Q: What does PBE0@PBE give for diopside (CaMgSi<sub>2</sub>O<sub>6</sub>) (No. 15)?
A: The theoretical smallest direct gap is 7.810 eV.

Task: estimate the r2SCAN+rVV10 result for ilmenite MgTiO<sub>3</sub> (remark: doubtful: it includes the strain energy of another functional's geometry).
Answer: formation energy -3.3 eV/atom
In the lab, it shows a formation enthalpy of -1570 kJ/mol (298 K, Kubaschewski's thermochemical tables).

Task: estimate the SCAN result for RuSi (No. 221) (same cell size and shape as CoSi).
Answer: density of states within about 0.2 eV of the Fermi level 0.108 states/eV per atom

Q: What does PET-OMat-S (machine-learned potential) give for half-Heusler YPtSb (-1% (001) biaxial strain)?
A: The volume is 24 Å³/atom.
Measurements on unstrained YPtSb (F-43m) find a volume of 23.05 Å³/atom (diffraction).

Task: estimate the PBEsol result for Ge<sub>3</sub>N<sub>4</sub> (No. 220) (uniaxial ε_[110] = +2.4%, ε<sub>⊥</sub> = 0).
Answer: mean distance to the nearest neighbour 1.857 Å, shortest distance from N to its first shell of neighbours 1.855 Å and longest distance from N to its first shell of neighbours 1.871 Å

Q: What does MACE-MPA-0 (machine-learned potential) give for HfZr4AlN6 (Pm)?
A: The shear modulus (Hill average) is 128.2 GPa and the Young's modulus (Hill average) is 326.7 GPa.

Task: estimate the SevenNet-0 (machine-learned potential) result for C15 ZrV<sub>2</sub>.
Answer: shear modulus (Hill average) 2.31 GPa, Young's modulus (Hill average) 6.89 GPa, elastic constant C11 145.1 GPa, elastic constant C12 134.5 GPa, elastic constant C44 1.23 GPa and Poisson's ratio (Hill average) 0.492
As measured, it has a Young's modulus of 54.5 GPa (resonant ultrasound spectroscopy).

Task: estimate the PBEsol result for Pd<sub>3</sub>Cu (No. 65).
Answer: lattice constant a 5.367 Å, lattice constant b 7.665 Å, lattice constant c 2.706 Å, density 11.42 g/cm³, mean distance to the nearest neighbour 2.683 Å and shortest distance from Cu to its first shell of neighbours 2.683 Å

Task: estimate the PBEsol result for Sr<sub>2</sub>N (No. 166) (under uniaxial strain of -0.5% in the [0001] direction) (remark: doubtful: the cell may not be fully relaxed).
Answer: volume 29 Å³/atom

Q: What does r2SCAN+rVV10 give for HfMoN<sub>2</sub> (No. 25) (same cell size and shape as WMoN<sub>2</sub>)?
A: The density of states within about 0.2 eV of the Fermi level is 0.055 states/eV per atom.

Q: What does LDA give for rock-salt TiN (Fm-3m)?
A: The density of states within about 0.2 eV of the Fermi level is 0.406 states/eV per atom and the mean Fermi velocity is 7.254 10⁵ m/s.

Q: What does r2SCAN give for Ge<sub>7</sub>SSe<sub>3</sub>Te<sub>3</sub> (No. 8) (remark: doubtful)?
A: The hole mass (harmonic mean over directions) is 0.185 m_e.